Q: What does r2SCAN give for Li2TiBr2Cl4 (P42/mnm)?
A: The magnetic moment is 0.00 μ_B/atom.

Q: What does the study of a defect (r2SCAN, against HSE06's band edges, with one trapped carrier's self-interaction removed) give for a K substitutional on Ba in Ba3PtZrSe2S4 (Cc)?
A: The ΔH_f of the defect at E_F = E_VBM + E_g/2 in its most favorable growth limit is 0.21 eV.

Q: What does r2SCAN give for the Na2NbSi4O11(130) surface (I4/m)?
A: The γ_surf is 1.23 J/m2.

Task: estimate the r2SCAN result for the (001) surface of Sc2CO (I41/amd).
Answer: work function Φ 3.22 eV

Task: estimate the an estimate of Ce³⁺'s light (PBEsol ΔSCF and a learned potential's force constants) result for γ-Ca2SiO4 (Pnma).
Answer: estimated Ce³⁺ Stokes shift 0.36 eV and estimated bandwidth of each component of the Ce³⁺ emission doublet at 300 K 250 meV

Q: What does r2SCAN give for the Mg4Cd4Se3S5(118) surface (P-4m2)?
A: The γ_surf is 0.51 J/m2.

Q: What does r2SCAN give for Li6Be2O5 (P-1)?
A: The shear modulus μ is 58 GPa and the Young's modulus (Y) is 142 GPa.

Q: What does derived from a search for surface states (r2SCAN) give for Ba2Al(PO4)2(OH) (P21/m)?
A: The surface-to-bulk band gap ratio (semilocal DFT) is 75 %.

Q: What does r2SCAN give for Mg12TeS11 (Pmmm)?
A: The shear modulus μ is 53 GPa and the Young's modulus (Y) is 130 GPa.

Task: estimate the r2SCAN+rVV10 result for Sn2P2Se6 (R-3).
Answer: V/N 27.3 A^3/atom
As measured, Sn2P2Se6 (P21/c) has a volume of 25.25 Å³/atom (diffraction).

Q: What does r2SCAN give for Ca2La2MgC9 (Pn-3m)?
A: The bulk elastic modulus is 103 GPa.

Q: What does PBEsol give for FeNb2O3 (P4/mmm)?
A: The formation energy from the elements is -1.75 eV per atom.